C5H5N3S3 (C2/c): calculated and measured properties

Volume
- calculated, HSE06+D3: 12.23 Å³/atom
- expt.: 12.66 Å³/atom (294 K, diffraction)